{"compound": "SnZnAg₂", "space_group": "I4̄m2", "method": "MACE-MPA-0 (machine-learned potential)", "volume [A^3/atom]": 19}
{"compound": "LiNO₂", "space_group": "Amm2", "method": "HSEsol", "volume [A^3/atom]": 12}
{"compound": "dicopper tin trisulfide (Cu₂SnS₃)", "space_group": "Cc", "system": "-0.5% strain applied along the [001] axis", "method": "r2SCAN meta-GGA", "volume [A^3/atom]": 20, "measured": "unstrained Cu2SnS3 (Cc): volume 20.11 Å³/atom (diffraction)"}
{"compound": "α-ThSi2-type lanthanum digermanide", "system": "+1% strain applied along the [001] axis", "method": "PET-MAD-S 1.6 (machine-learned potential)", "volume [A^3/atom]": 24}
{"compound": "Si₅C", "space_group": "P6̄m2", "system": "-1% strain applied along the [11̄00] axis", "method": "MEAM (force field)", "volume [A^3/atom]": 17}
{"compound": "B₂CS", "space_group": "I4̄2d", "method": "MACE-MPA-0 (machine-learned potential)", "volume [A^3/atom]": 9}
{"compound": "magnesium metasilicate (MgSiO₃)", "space_group": "Ibam", "method": "r2SCAN meta-GGA", "volume [A^3/atom]": 14, "measured": "MgSiO3 (Pbca): volume 10.43 Å³/atom (diffraction)"}
{"compound": "Co₅Cr", "space_group": "Cmmm", "method": "GGA-PBEsol", "remark": "doubtful", "volume [A^3/atom]": 10}
{"compound": "germanium(II) oxide (GeO)", "space_group": "P6₃mc", "method": "r2SCAN+rVV10+SOC", "volume [A^3/atom]": 16}
{"compound": "Al₂Ga₂TeSe₅", "space_group": "Cm", "method": "HSE06+D3(BJ)", "volume [A^3/atom]": 23}
{"compound": "BiZnTi", "space_group": "I4/mmm", "method": "HSE06 hybrid DFT", "volume [A^3/atom]": 20}
{"compound": "Sr₂SeTe", "space_group": "P4/nmm", "method": "TM", "volume [A^3/atom]": 39}